First-principles data

Calculations on monoclinic InGa₃O₆ (indium gallium oxide) (Cm) (+1.5% (001) biaxial strain) with HSE06@PBE yield a calculated minimum direct band gap of 3.071 eV. As measured, In0.5Ga1.5O3 (alloy, monoclinic beta-Ga2O3 type (dominant), C2/m) has a band gap of 4.55 eV (film). With WC, we obtain for monoclinic Na₄RuIrO₆ (sodium ruthenium iridium oxide) (C2) (ε_[100] = +1.5%, uniaxial) a net magnetic moment μ of 0.25 μ_B/atom. Calculations on orthorhombic Fe1 O4 Sb1 (Cmmm) ([010] axis strained by +2.4%, remaining dimensions unchanged) with DFT (PBEsol) yield a maximum zone-centre phonon frequency ω_max of the modelled cell of 680.0 cm-1, a maximum site-projected spin moment of 3.704 μ_B, a strain energy per atom of 4.961 meV/atom and a uniaxial stress σ (positive in tension) of 5.654 GPa. Calculations on triclinic CdHg₅Se₆ (cadmium mercury selenide) (P1) with DFT (PBEsol) yield a volume of 25.3 Å³ per atom. With DFT (r2SCAN), we obtain for Zn4InGaO7 (P63/mmc) (-2.4% biaxial strain in the (0001) plane) a calculated minimum direct band gap of 1.387 eV. Calculations on tetragonal TiTaNb₅N₇ (titanium tantalum niobium nitride) (I4mm) with PET-OMat-S (machine-learned potential) yield a K_0 of 293 GPa. With revTPSS, we obtain for rhombohedral Hf₂CoNiSi₂ (hafnium cobalt nickel silicide) (R3m) (ε_[0001] = +0.5%, uniaxial) a net magnetic moment μ of 0.15 μ_B/atom. Calculations on trigonal Al2 As1 P1 (P3m1) with GFN1-xTB (tight binding) yield a frequency of the lowest Γ-point optical mode (negative values denote imaginary frequencies) of 44.22 cm-1. Calculations on hexagonal diamond Si (P6₃/mmc) with DFT-LDA yield a m_e* of 0.26 mₑ. Experiment gives Si (phase not stated) an electron mass of 0.19 m_e (light electrons (smaller of two masses)). With PET-OMAD-S (machine-learned potential), we obtain for orthorhombic Cd2 Hg2 S1 Se1 Te2 (Pmm2) (remark: without LO-TO splitting) a highest optical phonon frequency at Γ of 266 cm-1. With rev-vdW-DF2, we obtain for monoclinic Cu3 Ge1 O4 (Cm) an E_f of -0.71 eV atom⁻¹. Calculations on rutile SnO2 (P42/mnm) (-0.8% biaxial strain in the (001) plane) with HSE06@PBE yield a calculated energy gap of 2.81 eV. As measured, unstrained SnO2 (rutile, P42/mnm) has a band gap of 3.7 eV (0 K). With SevenNet-0 (machine-learned potential), we obtain for tetragonal As1 Eu1 Fe2 P1 (I4mm) a single-crystal elastic constant C44 of 20.21 GPa. With DFT-LDA, we obtain for monoclinic Mg₂CdSn₅O₈ (magnesium cadmium tin oxide) (Pm) a volume of 16.5 Å³ per atom. Calculations on rhombohedral As1 In4 P3 (R3m) (-1% (0001) biaxial strain) with PBE+D3(BJ) yield a volume of 26.2 Å³ per atom. With WC, we obtain for orthorhombic C2 N2 Nb3 Ta1 (Pmm2) ((001) in-plane biaxial strain of +1.5%, no out-of-plane cell relaxation) a density of states within about 0.2 eV of the Fermi energy of 0.577 states/eV per atom.